PBEsol run on KLa2CuTeS3 [Cmcm, No. 63] finished: energy of formation = -1.58 eV/atom
r2SCAN+rVV10 run on Tl2PbSiTe4 [I-42m, No. 121] finished: energy of formation = -0.30 eV/atom
r²SCAN run on Li3VO4 [Pmn21] (remark: without LO-TO splitting) finished: top optical phonon = 852 cm-1; vs experiment: highest zone-centre phonon = 884 cm⁻¹ (powder, infrared absorption)
PBEsol run on In4SiP [P-3m1, No. 164] finished: density = 6.11 g/cm³, states at Fermi level = 0.33 per eV per atom
HSE06 run on LiAgBr2 [Pmn21, No. 31] finished: computed least direct gap = 3.47 eV
HSE06 run on cesium fluorosilicate (Cs2SiF6) [Fm-3m, No. 225] finished: volume = 20.4 Å³/atom; vs experiment: volume = 19.52 Å³/atom (diffraction)
r²SCAN run on NaOs2O2Br6 [Immm, No. 71] finished: least plasma energy over polarisations = 0.46 eV, share of sunlight that a flat surface absorbs = 67 %, plasmonic quality −ε1/ε2 at 633 nm = 0.00, reflectance at 633 nm = 32 %, transmittance of daylight through a film 10 nm thick = 72 %
HSE06 run on Na3La3Sn2Se8 [C2] finished: energy of formation = -1.55 eV/atom